First-principles data

Crystal; Symmetry; Case; Theory; Volume [Å³/atom]; observed
Pt5Cu; P-62m; -; MACE-MPA-0 (machine-learned potential); 15; -
Ti3Mo5; Imm2; -; EAM (force field); 16; -
WVSi4C6; P3m1; -; r2SCAN; 11; -
SnO; P-62m; -; PBEsol; 16; SnO (P4/nmm): volume = 17.46 Å³/atom (diffraction)
SrLa2Cu3Ag3; P-62m; +1.6% uniaxial strain along [11-20]; PBEsol; 22; -
RhCo2Ir9; P4/mmm; -; PBEsol; 13; -
Y2Si2O7; Fd-3m; [110] axis strained uniaxially by +1%; BLYP; 11; unstrained Y2Si2O7 (C2/m): volume = 12.92 Å³/atom (280 K, diffraction)
AlB2-type TaB2; -; [11-20] axis strained uniaxially by +1.2%; PET-MAD-S 1.6 (machine-learned potential); 9; unstrained TaB2 (P6/mmm): volume = 8.90 Å³/atom (diffraction)
Gd2Zr2O7; C2/m; -; rigid-ion Morse (force field); 17; -
ordered Ba0.5Sr0.5Cl2; P4/mmm; +1.6% equibiaxial strain in (110); PBEsol; 30; -
1T-TiSe2; -; -; LDA; 20; volume = 21.80 Å³/atom (diffraction)
C5H11NO5; Cc; at 6 GPa; r2SCAN+D3(BJ); 7; C5H11NO5 (Cc) at ambient pressure: volume = 8.36 Å³/atom (122 K, diffraction)